## PdCu2Sn4 [R-3m]
r²SCAN+SOC results
volume: 20.4 Å³/atom

## CuAg7S4 [Cm]
r²SCAN+D3(BJ) results
volume: 18.5 Å³/atom

## Hg2Mg2Se3Te [P-4m2], biaxially strained by -1.6% in the (100) plane
r²SCAN results
volume: 28.8 Å³/atom

## Ta3W5 [Im-3m]
PET-MAD-S 1.6 (machine-learned potential) results
volume: 16.6 Å³/atom

## Hf3NbCN3 [Pmmm]
GGA-PBEsol results
volume: 11.4 Å³/atom

## zinc-blende GaN [F-43m]
PET-MAD-S 1.6 (machine-learned potential) results
volume: 11.4 Å³/atom
experiment: GaN (P63mc): volume 11.52 Å³/atom (diffraction)

## YFe2GeSi [I4mm]
MACE-MPA-0 (machine-learned potential) results
volume: 15.4 Å³/atom

## ZnIr2Ga [Fm-3m]
GGA-PBEsol results
volume: 13.5 Å³/atom

## NaAsS2 [C2/c]
PET-MAD-S 1.6 (machine-learned potential) results
volume: 22.7 Å³/atom
experiment: NaAsS2 (P21/c): volume 23.13 Å³/atom (diffraction)

## hexagonal LiO [P63/mmc], -0.5% uniaxial strain along [11-20]
PET-OMAD-S+D3(BJ) (machine-learned potential) results
volume: 7.6 Å³/atom
experiment: unstrained LiO (P63/mmc): volume 8.37 Å³/atom (diffraction)

## Ir5Ru [P4/mmm]
DFT-LDA results
volume: 13.6 Å³/atom

## Ti2MoRu [Fm-3m]
HSE results
volume: 14.8 Å³/atom

## Sc2Ga2InN5 [Immm]
r²SCAN+D3(BJ) results
volume: 10.8 Å³/atom

## Ta2Se [P4/nmm]
DFT-LDA results
volume: 18.0 Å³/atom
experiment: volume 18.67 Å³/atom (diffraction)

## L12 TiIr3 [Pm-3m]
MS2 results
volume: 14.1 Å³/atom
experiment: volume 14.36 Å³/atom (diffraction)

## Ti3Cu2 [I4/mmm], 4 GPa
GGA-PBEsol results
volume: 14.0 Å³/atom

## MgCdSTe [P3m1]
r²SCAN results
volume: 29.1 Å³/atom

## ScHf2Ir3 [P4/mmm]
HSE results
volume: 17.1 Å³/atom

## Sn2Se3 [P-3m1]
DFT-LDA results
volume: 25.6 Å³/atom

## SbNTe [P21/c]
HSE06+D3(BJ) results
volume: 32.5 Å³/atom

## Ta4SbAs7 [P1]
GGA-PBEsol results
volume: 18.2 Å³/atom

## Ti2Co [I4/mmm], 8 GPa
rev-vdW-DF2 results
volume: 13.3 Å³/atom
experiment: Ti2Co (Fd-3m) at ambient pressure: volume 12.70 Å³/atom (diffraction)

## SrCaNI [P-3m1], biaxially strained by -1.5% in the (0001) plane
MACE-MPA-0+D3(BJ) (machine-learned potential) results
volume: 23.7 Å³/atom

## BaSrHf3O8 [Cm]
r²SCAN results
volume: 15.8 Å³/atom